Computed values

| Crystal | Symmetry | System | Method | Remark | Result | experiment |
|---|---|---|---|---|---|---|
| ordered In0.25Ga0.25Al0.5N | P3m1 | - | DFT-PBEsol | - | lattice parameter a 3.223 Å; cell parameter along the c axis 10.57 Å; mass per unit volume 5.144 g/cc; ⟨dNN⟩ 1.929 Å | - |
| HgPSe3 | C2/m | (001) in-plane biaxial strain of +2% | PBE+D3(BJ) | - | lattice parameter a 6.738 Å; unit-cell parameter b 11.58 Å; cell parameter along the c axis 6.991 Å; mass per unit volume 6.051 g/cc; ⟨dNN⟩ 2.330 Å; distance from selenium to the closest atom in its first coordination shell 2.204 Å | unstrained HgPSe3 (monoclinic, C2/c): density 6.2 g/cm³ (calculated from X-ray cell) |
| ordered Ta0.5Nb0.5S1.5Se0.5 | P3m1 | (0001) in-plane biaxial strain of +1.6% | PBE+D3(BJ) | - | lattice parameter a 3.385 Å; cell parameter along the c axis 12.02 Å; mass per unit volume 6.252 g/cc; ⟨dNN⟩ 2.499 Å; distance from tantalum to the closest atom in its first coordination shell 2.467 Å; longest Ta–neighbour distance in the first coordination sphere 2.608 Å | - |
| ZrTa2N3 | C2/m | +0.75% uniaxial deformation along [001] | DFT-PBE | - | lattice parameter a 13.78 Å; unit-cell parameter b 3.157 Å; cell parameter along the c axis 6.363 Å; mass per unit volume 12.21 g/cc; ⟨dNN⟩ 2.204 Å; distance from tantalum to the closest atom in its first coordination shell 2.166 Å | - |
| HfSiO4 | R-3m | (0001) in-plane biaxial strain of +1.5% | DFT-PBE | - | lattice parameter a 5.931 Å; cell parameter along the c axis 27.89 Å; mass per unit volume 3.173 g/cc; ⟨dNN⟩ 1.710 Å; distance from oxygen to the closest atom in its first coordination shell 1.623 Å; longest O–neighbour distance in the first coordination sphere 1.937 Å | unstrained HfSiO4 (hafnon (zircon type), I41/amd): density 6.97 g/cm³ |
| BiRuO3 | R3c | -1.2% biaxial strain in the (0001) plane | DFT-PBE | - | lattice parameter a 5.725 Å; cell parameter along the c axis 13.01 Å; mass per unit volume 9.663 g/cc; ⟨dNN⟩ 2.120 Å; distance from ruthenium to the closest atom in its first coordination shell 2.059 Å; longest Ru–neighbour distance in the first coordination sphere 2.066 Å | - |
| GaGe | I-4m2 | - | DFT-PBEsol | - | lattice parameter a 5.102 Å; cell parameter along the c axis 2.786 Å; mass per unit volume 6.519 g/cc; ⟨dNN⟩ 2.644 Å | - |
| EuCo2Al9 | P6/mmm | at a pressure of 15 GPa | DFT-PBE | - | lattice parameter a 7.571 Å; cell parameter along the c axis 3.677 Å; mass per unit volume 4.664 g/cc; ⟨dNN⟩ 2.416 Å; distance from cobalt to the closest atom in its first coordination shell 2.186 Å; longest Co–neighbour distance in the first coordination sphere 2.462 Å | EuCo2Al9 (P6/mmm) at ambient pressure: a = 7.865, c = 3.898 Å (293 K, diffraction) |
| Be2YN2Cl | P-6m2 | (0001) in-plane biaxial strain of -1.6% | DFT-PBE | - | lattice parameter a 3.074 Å; cell parameter along the c axis 8.445 Å; mass per unit volume 4.094 g/cc; ⟨dNN⟩ 1.991 Å; distance from yttrium to the closest atom in its first coordination shell 2.357 Å; longest Y–neighbour distance in the first coordination sphere 2.357 Å | - |
| fcc Ti | - | - | DFT-PBEsol | - | lattice parameter a 4.055 Å; mass per unit volume 4.769 g/cc; ⟨dNN⟩ 2.867 Å | Ti (fcc, Fm-3m): a = 4.02 Å (film, nanostructure, nanocrystalline, initial growth stage, ion-beam sputtered); Ti (hcp, P63/mmc): density 4.507 g/cm³ (293 K) |
| famatinite-type Cu3AsSe4 | - | (001) in-plane biaxial strain of +2% | DFT-r2SCAN | - | lattice parameter a 5.677 Å; cell parameter along the c axis 10.77 Å; mass per unit volume 5.562 g/cc; ⟨dNN⟩ 2.404 Å; distance from copper to the closest atom in its first coordination shell 2.391 Å; longest Cu–neighbour distance in the first coordination sphere 2.424 Å | unstrained Cu3AsSe4 (I-42m): a = 5.57, c = 10.957 Å (298 K), density 5.61 g/cm³ |
| SnGeTe2 | Cm | +0.75% biaxial strain in the (001) plane | DFT-PBEsol | - | lattice parameter a 7.557 Å; unit-cell parameter b 4.325 Å; cell parameter along the c axis 7.435 Å; mass per unit volume 6.481 g/cc; ⟨dNN⟩ 2.904 Å; distance from tellurium to the closest atom in its first coordination shell 2.847 Å | - |
| Ga2NP | Cm | +1.5% uniaxial deformation along [001] | DFT-PBEsol | - | lattice parameter a 12.92 Å; unit-cell parameter b 3.502 Å; cell parameter along the c axis 6.172 Å; mass per unit volume 4.944 g/cc; ⟨dNN⟩ 2.077 Å; distance from phosphorus to the closest atom in its first coordination shell 2.254 Å | - |
| Hg2CdTe3 | C2 | (001) in-plane biaxial strain of +2.4% | DFT-PBE | - | lattice parameter a 8.126 Å; unit-cell parameter b 4.983 Å; cell parameter along the c axis 10.38 Å; mass per unit volume 7.104 g/cc; ⟨dNN⟩ 2.746 Å; distance from mercury to the closest atom in its first coordination shell 2.722 Å | - |
| BiVO4 | P-4m2 | at a pressure of 10 GPa | DFT-PBE | - | lattice parameter a 3.425 Å; mass per unit volume 7.901 g/cc; ⟨dNN⟩ 2.038 Å; distance from bismuth to the closest atom in its first coordination shell 2.194 Å; longest Bi–neighbour distance in the first coordination sphere 2.194 Å; relative volume change -8.130 % | BiVO4 (pucherite, Pbcn) at ambient pressure: density 6.57 g/cm³ |
| brucite-type H2CoO2 | - | (0001) in-plane biaxial strain of +0.8% | r²SCAN+rVV10 | - | lattice parameter a 3.145 Å; cell parameter along the c axis 4.481 Å; mass per unit volume 4.021 g/cc; ⟨dNN⟩ 1.193 Å; distance from oxygen to the closest atom in its first coordination shell 0.969 Å; longest O–neighbour distance in the first coordination sphere 0.969 Å | unstrained H2CoO2 (CdI2 type, P-3m1): a = 3.179, c = 4.609 Å; unstrained H2CoO2 (β, C6 type, P-3m1): density 3.81 g/cm³ |
| Ca8MnSi2O14 | C2 | - | PBE+U | - | lattice parameter a 18.05 Å; unit-cell parameter b 5.473 Å; cell parameter along the c axis 6.933 Å; β angle of the conventional unit cell 110.4 degrees | - |
| Ba3ZrTi2O9 | Amm2 | (100) in-plane biaxial strain of +3% | DFT-PBE | - | lattice parameter a 11.88 Å; unit-cell parameter b 6.085 Å; cell parameter along the c axis 6.140 Å; mass per unit volume 5.559 g/cc; ⟨dNN⟩ 2.105 Å; distance from barium to the closest atom in its first coordination shell 2.770 Å | - |
| MnFeSSe | - | sheet, +1.2% uniaxial strain in its plane, at right angles to a shortest lattice vector | DFT-PBEsol | doubtful | lattice parameter a 3.583 Å; unit-cell parameter b 3.744 Å; ⟨dNN⟩ 2.239 Å; z_max − z_min of the atomic positions 2.698 Å; distance from sulfur to the closest atom in its first coordination shell 2.197 Å; longest S–neighbour distance in the first coordination sphere 2.209 Å | - |
| Cs4ClBr3 | Cmmm | - | DFT-PBE | - | lattice parameter a 8.687 Å; unit-cell parameter b 17.37 Å; cell parameter along the c axis 4.341 Å; mass per unit volume 4.091 g/cc; ⟨dNN⟩ 3.732 Å; distance from chlorine to the closest atom in its first coordination shell 3.713 Å | - |
| ordered SnSe0.5S1.5 | R-3m | - | DFT-r2SCAN | - | lattice parameter a 7.522 Å; cell parameter along the c axis 18.02 Å; mass per unit volume 4.654 g/cc; ⟨dNN⟩ 2.603 Å | - |
| ordered Cd0.5Zn0.5WO4 | P2 | at a pressure of 5 GPa | DFT-PBEsol | - | lattice parameter a 4.787 Å; unit-cell parameter b 5.756 Å; cell parameter along the c axis 4.968 Å; mass per unit volume 8.171 g/cc; ⟨dNN⟩ 1.886 Å; distance from zinc to the closest atom in its first coordination shell 2.032 Å | - |
| MgScAlO4 | R3m | +1.6% uniaxial deformation along [11-20] | DFT-PBEsol | - | lattice parameter a 3.240 Å; cell parameter along the c axis 24.73 Å; mass per unit volume 3.512 g/cc; ⟨dNN⟩ 1.927 Å; distance from magnesium to the closest atom in its first coordination shell 1.954 Å; longest Mg–neighbour distance in the first coordination sphere 1.980 Å | - |
| hcp Mg | P63/mmc | - | DFT-PBE | - | lattice parameter a 3.202 Å; cell parameter along the c axis 5.168 Å; mass per unit volume 1.759 g/cc; ⟨dNN⟩ 3.177 Å; distance from magnesium to the closest atom in its first coordination shell 3.177 Å; longest Mg–neighbour distance in the first coordination sphere 3.202 Å | a = 3.209, c = 5.211 Å (hcp), density 1730 kg/m³, or 1.73 g/cm³ (298 K) |